DFT results

Pt3Nb (space group Pm-3m, cubic), +0.5% isotropic strain within the (001) plane by hybrid DFT (HSE06) → mean atomic volume 16 Å^3/atom [experiment: unstrained Pt3Nb (P21/m): volume = 15.35 Å³/atom (diffraction)]
GaCuCaSr (space group Amm2, orthorhombic) by PET-OMat-S (machine-learned potential) → mean atomic volume 28 Å^3/atom
CaCu2SiSe4 (space group I-42m) by r2SCAN+D4 → mean atomic volume 23 Å^3/atom
ZrTeS4 (space group P2/m, monoclinic) by PET-MAD-S 1.6+D3(BJ) (machine-learned potential) → mean atomic volume 24 Å^3/atom
ZnPtRhTa (space group I-4m2, tetragonal) by vdW-DF → mean atomic volume 16 Å^3/atom
SnHf2 (space group Cmmm, orthorhombic) by r2SCAN+rVV10 → mean atomic volume 21 Å^3/atom
ScGaAl2N4 (space group Cmmm) by PET-OMAD-S (machine-learned potential) → mean atomic volume 9 Å^3/atom
In2Rh2LaB (space group P4/mmm, tetragonal) by DFT (r2SCAN) → mean atomic volume 19 Å^3/atom
HgTl2PbBr4 (space group C2/m) by r2SCAN+SOC → mean atomic volume 34 Å^3/atom
CsCl-type LaIn (space group Pm-3m) by DFT (LDA) → mean atomic volume 29 Å^3/atom
Hf2PdH2 (space group I4/mmm) by hybrid DFT (HSE06) → mean atomic volume 13 Å^3/atom
ZnAuAgMgCa (space group C2221, orthorhombic) by DFT (PBEsol) → mean atomic volume 21 Å^3/atom
WAl5 (space group R32), +1.2% uniaxial strain along [1-100] by DFT (r2SCAN) → mean atomic volume 15 Å^3/atom
In2B2N2SbAs (space group Cm, monoclinic) by MS0 → mean atomic volume 16 Å^3/atom
Sn6S5Se (space group P-3m1, trigonal) by DFT (r2SCAN) → mean atomic volume 25 Å^3/atom
Hg4Zn2Se3S3 (space group P1, triclinic) by HISS+SOC → mean atomic volume 25 Å^3/atom